rock salt lead selenide in Fm-3m; HSE06; calculated widest gap near the Fermi level 0.939 eV; calculated gap between filled and empty levels 0.939 eV [measured: band gap = 0.27 eV (powder, diffuse reflectance)]
zinc-blende CdS in F-43m; PBEsol; lattice constant a 5.817 Å [measured: a = 5.83 Å (zincblende, 300 K)]
AlB2-type YB2 in P6/mmm, Zr substituting for Y, 1 in 8; WC; density of states within about 0.4 eV of the Fermi level 0.317 states/eV per atom
LiHS (lithium hydrosulfide) in Pmc21, Mn atom occupying a Li lattice site (MnLi), 12.5% Mn-doped; PBEsol (remark: doubtful: the result may have an error that comes from the set-up or the analysis); mean distance from the doped site to its 4 nearest neighbours 2.366 Å
Ti2VCN2 in P3m1, (11-20) surface, 8.9 Å film; r2SCAN; work function 3.44 eV
Ge3TiO8 in C2/m; r2SCAN; calculated widest gap near the Fermi level 2.226 eV; calculated gap between filled and empty levels 2.226 eV
SrGaAl, slab model of the (11-20) surface, thickness ≈ 11 Å, Cd substituted for the outermost Al; PBEsol; work function 3.73 eV
anti-CdCl2-type Cs2O in R-3m, (11-20) surface, 4.1 Å film; SevenNet-l3i5 (machine-learned potential); surface energy 0.17 J/m²